Computed values

| Formula | Symmetry | Method | Mean atomic volume [Å³ per atom] | measured |
|---|---|---|---|---|
| cubic WO3 (tungsten trioxide) | Pm-3m | r2SCAN meta-GGA | 13.8 | WO3 (P21/c): volume = 13.22 Å³/atom (diffraction) |
| In4As2PSb | I-4 | MACE-MPA-0 (machine-learned potential) | 30.3 | - |
| Li3TlTe3 | Pm-3m | DFT (PBEsol) | 30.3 | - |
| α-quartz SiO2 | P3221 | non-SCC DFTB (tight binding) | 12.3 | volume = 12.58 Å³/atom (diffraction) |
| monoclinic Li2ScAg2 | C2/m | DFT (PBEsol) | 16.7 | - |
| monoclinic BaSrHfZrO6 | C2/c | DFT (PBE) | 14.5 | - |
| Mg2SSe | R3m | DFT-LDA | 23.6 | - |
| trigonal NiCuAl3 | P-3m1 | r2SCAN meta-GGA | 14.0 | - |
| AgAu3 | P-3m1 | PET-OMat-S (machine-learned potential) | 17.9 | - |
| tetragonal LiSbSe2 | I4_1/amd | PET-OMat-S (machine-learned potential) | 23.3 | - |
| monoclinic Li4La4SiGe5 | Cm | PET-MAD-S 1.6 (machine-learned potential) | 21.7 | - |
| rhombohedral lanthanum cobaltite | - | PET-MAD-S 1.6 (machine-learned potential) | 11.0 | LaCoO3 (Pm-3m): volume = 11.15 Å³/atom (diffraction) |
| monoclinic Al3InN4 | C2/m | DFT (PBE) | 9.7 | - |
| hexagonal TaSiC2 | P6_3mc | DFT (PBE) | 12.4 | - |
| trigonal GaAlAsSb | P3m1 | PBE+D3(BJ) | 25.7 | - |
| monoclinic InScO3 | C2/m | DFT (PBEsol) | 12.5 | - |
| Ta3Hf2C5 | Cm | MACE-MPA-0 (machine-learned potential) | 12.3 | - |
| Ti4PdPt3Si4 | P-43m | DFT (PBEsol) | 16.6 | - |
| Ga4AlSbAs4 | Cm | optB88-vdW | 25.2 | - |
| orthorhombic GeSiO4 | Pmn2_1 | DFT-LDA | 8.4 | - |
| monoclinic Mg3CdMnZnO6 | Cm | DFT (PBEsol) | 12.7 | - |
| tetragonal YAlN2 | P4/mmm | DFT (PBE) | 12.2 | - |
| monoclinic Al2InP2As | Cm | PBE+D3 | 23.1 | - |
| chalcopyrite CuInSe2 | I-42d | PET-OMat-S (machine-learned potential) | 25.4 | volume = 24.26 Å³/atom (diffraction) |
| monoclinic NbWReS6 | Cm | MACE-MPA-0+D3(BJ) (machine-learned potential) | 18.2 | - |
| monoclinic LaLuY2O6 | Pm | DFT (PBEsol) | 13.8 | - |
| Mg3TeSe2 | Cmc21 | DFT-LDA | 28.1 | - |
| AuIn | Pm | DFT (PBEsol) | 21.0 | - |
| rhombohedral HfZr2Se6 | R-3 | r2SCAN+D3(BJ) | 25.4 | - |
| tetragonal HgCd2SeTe2 | I-4m2 | Stillinger-Weber (force field) | 31.7 | - |
| chalcopyrite silver gallium selenide | - | CHGNet 0.3.0 (machine-learned potential) | 25.8 | volume = 24.42 Å³/atom (diffraction) |
| tetragonal CoRuAl2 | P4/mmm | SevenNet-0 (machine-learned potential) | 12.7 | - |